Simulation summary

C4CrMoW2 [No. 8] | DFT (r2SCAN) | volume per atom: 10.0 Å3/atom
B4Fe3Mn [No. 6] | DFT-PBE | formation energy from the elements: -0.41 eV per atom
AlGaInN3 [No. 36], +0.5% biaxial strain parallel to (010) | HSE06@PBE | computed energy gap: 2.56 eV
CSTl2V [No. 187] | BLYP | volume per atom: 22.5 Å3/atom
Ge2NiPt [No. 31], uniaxial strain ε = +2% along [001] | DFT-PBEsol | Fermi-level density of states: 0.361 states/eV per atom
Ti2Ni [Fd-3m], -2.4% uniaxial strain along [001] | MEAM (force field) | strain energy: 3.414 meV atom⁻¹ | tension-positive uniaxial stress: -2.970 GPa
PbSe, nanosheet | hybrid DFT (HSE06) | computed energy gap: 1.68 eV
Co3MnNi [No. 160], at 2 GPa | AM05 | total magnetic moment per atom: 0.76 Bohr magnetons per atom
hexagonal La2O2S, +2.4% (10-10) biaxial strain, out-of-plane dimension fixed | DFT-PBEsol | mean nearest-neighbor separation: 2.545 Å | shortest S–X distance (X in the first shell): 3.052 Å | maximum distance from S to its first-shell neighbors: 3.085 Å
hexagonal-diamond Ge [P63/mmc], +0.75% biaxial strain in the (0001) plane | DFT-PBEsol | unit-cell edge length a: 4.038 Å | cell parameter along the c axis: 6.580 Å | volumetric mass density: 5.193 g/cm³ | mean nearest-neighbor separation: 2.469 Å | shortest Ge–X distance (X in the first shell): 2.469 Å | maximum distance from Ge to its first-shell neighbors: 2.476 Å; vs experiment: Ge (P63/mmc): a = 3.986, c = 6.577 Å (nanostructure, synchrotron X-ray diffraction); unstrained Ge (diamond, Fd-3m): density 5.32 g/cm³ (298 K)
AgCoSn2O6 [C222] | PBE+U | max. atomic spin moment m_s: 3.000 μ_B
AlBN2 [No. 156], at 8 GPa | AM05 | CBM effective mass: 0.49 m0